Calculated properties

tetragonal La2Rh2Pd(101) (P4/mbm) (5.1 Å film) was studied in DFT-HSE06, where its calculated energy band gap equals 0.00 eV.

Within SevenNet-l3i5 (machine-learned potential), the neutral boron interstitial in hexagonal ScSe (P6_3/mmc) (36-atom cell, Sc-rich) is found to have an E_form of 2.22 eV.

Within DFT-PBEsol, a (110) film of Sc2ZnGa (about 9 Å thick) is found to have a unit-cell parameter a of 4.668 Å, a b lattice parameter of 6.602 Å, an average nearest-neighbor distance of 2.850 Å and a z_max − z_min of the atomic positions of 7.158 Å.

Within SG4, tetragonal Ti4IrRh(101) (P4/mmm) (11.6 Å film) is found to have a work function of 3.22 eV.

Within DFT-r2SCAN, a neutral titanium-on-niobium antisite in rhombohedral TiNbC (R-3m) (24-atom cell) is found to have a DOS near EF (about ±0.4 eV) of 0.637 states/eV per atom.

rhombohedral Sc4Ir2Rh(0001) (R-3m) (7.3 Å film) was studied in PET-OMat-S (machine-learned potential), where its surface energy equals 0.99 J/m².

The (10-10) surface of Pd6Sb2P (P-62m) (6.0 Å film) was studied in optB88-vdW (remark: doubtful: it includes the strain energy of another functional's geometry), where its surface energy equals 0.81 J/m².

Within DFT-HSE06, tetragonal YHfNi(101) (P4/nmm) (14.6 Å film) is found to have a calculated energy band gap of 0.00 eV.

monoclinic ordered InGaTe1.5S1.5 (Cm) was studied in DFT-r2SCAN, where its energy at which optical absorption first reaches 10 per micrometre equals 1.994 eV, its 589 nm reflectivity equals 31.57 %, its index of refraction at 589 nm equals 3.463, its extinction coefficient at 589 nm equals 0.570 and its index of refraction at 193 nm equals 1.785.

Within DFT-PBEsol, orthorhombic CaYCu2Ga4(110) (Amm2) (3.6 Å film) is found to have a work function of 3.17 eV.

Within DFT-HSE06, a neutral Au-on-Ca antisite (14-fold site) in Ca4Au5In (P4/mmm) (40-atom cell, from the pure elements) (remark: doubtful: it includes the strain energy of another functional's geometry) is found to have an E_form of 1.32 eV.

Within DFT-r2SCAN, an arsenic atom occupying a tellurium lattice site in rhombohedral AgInSeTe (R3m) (1 in 7) is found to have a unit-cell parameter a of 4.442 Å, a c lattice constant of 21.61 Å, an average of the 4 shortest interatomic distances from the doping site of 2.498 Å and a volume change per atom of -1.809 %.

Within DFT-PBEsol, AgMnO4 (P21/c) is found to have a formation energy per atom of -1.00 eV per atom.

A neutral copper vacancy defect in tetragonal Ca2IrCuN (P4/mmm) (30-atom cell, from the pure elements) was studied in BEEF-vdW (remark: doubtful: it includes the strain energy of another functional's geometry), where its E_form equals 0.23 eV.

A tellurium atom occupying a phosphorus lattice site in orthorhombic ZnSiPAs (I2_12_12_1) (1 in 8) was studied in DFT-HSE06 (remark: doubtful: it includes the strain energy of another functional's geometry), where its substitution energy equals 1.79 eV.

A (110) film of MgZrPd2 (about 9 Å thick, with Sn for the outermost Mg) was studied in DFT-PBEsol, where its average nearest-neighbor distance equals 2.751 Å, its z_max − z_min of the atomic positions equals 6.865 Å and its substituent–host nearest-neighbor distance in the film equals 2.856 Å.

A neutral silicon vacancy defect in rhombohedral Ti5Si (R32) (24-atom cell, Ti-rich) was studied in DFT (LDA) (remark: doubtful: it includes the strain energy of another functional's geometry), where its E_form equals 2.56 eV.

Within EAM (force field), orthorhombic FePd3Cu(001) (Cmcm) (5.8 Å film) is found to have a surface energy of 1.66 J/m².

Within MACE-MPA-0 (machine-learned potential), monoclinic HfTi2Te4Se2 (C2/c) (remark: doubtful: it includes the strain energy of another functional's geometry) is found to have a formation energy per atom of -0.91 eV per atom.

Within evGW0@r²SCAN, orthorhombic Ge2Si (Pmm2) is found to have a calculated max. energy gap near EF of 0.618 eV and a calculated E_LUMO − E_HOMO of 0.618 eV.

Within DFT-PBEsol, an iodine atom occupying a tellurium lattice site in orthorhombic Sc7Te (Cmcm) (1 in 4) (remark: doubtful: it relaxed to a cell whose proportions differ from the given one's by over 8%) is found to have a DOS near EF (about ±0.4 eV) of 1.288 states/eV per atom.

The (110) surface of half-Heusler ZrIrAs (F-43m) (8.6 Å film) was studied in DFT-PBEsol, where its surface energy equals 1.88 J/m².

A neutral Ge vacancy (next to 2 Ge and 2 Si) in Ge3Si2 (I41/amd) (30-atom cell, Si-rich) was studied in DFT-PBEsol (remark: doubtful: a label or description may not fit the structure that was computed), where its E_form equals 2.65 eV.

cubic ZrTiMoPd(110) (F-43m) (4.5 Å film) was studied in DFT-HSE06 (remark: doubtful: it includes the strain energy of another functional's geometry), where its surface energy equals 1.96 J/m².

Within DFT-r2SCAN, TaNiP (Pnma) is found to have a formation energy per atom of -0.81 eV per atom.

tetragonal ordered Cd0.5Zn0.5S(100) (P-4m2) (5.9 Å film) was studied in Stillinger-Weber (force field), where its surface energy equals 1.03 J/m².

The (010) surface of W2MoVO8 (Cmmm) (10.2 Å film) was studied in DFT-PBEsol (remark: doubtful), where its net magnetic moment μ equals 0.01 μ_B/atom.

Within DFT-HSE06, Ti4Rh5Cu (P4/mmm) is found to have a DOS near EF (about ±0.4 eV) of 0.566 states/eV per atom.

Within HSEsol, orthorhombic MgPb2Sn2Se5(100) (Imm2) (8.3 Å film) (remark: doubtful: it includes the strain energy of another functional's geometry) is found to have a surface energy of 0.36 J/m².

In the lab, MgCu2O3 (Pmmn) shows a = 4, b = 9.35, c = 3.19 Å (diffraction, on the paper's own axes). Within DFT-r2SCAN, MgCu2O3 (Pmmn) is found to have a unit-cell parameter a of 4.017 Å, a b lattice parameter of 9.358 Å and a c lattice constant of 3.179 Å.

Within PET-OMAD-S (machine-learned potential), PtPdAgB (R3m) (remark: without LO-TO splitting) is found to have a highest-frequency Γ mode without LO–TO splitting of 505 cm^-1.

An aluminum atom occupying a tantalum lattice site in D022 TaPd3 (1 in 9) was studied in r²SCAN+SOC (remark: doubtful: it includes the strain energy of another functional's geometry), where its substitution energy equals -0.49 eV.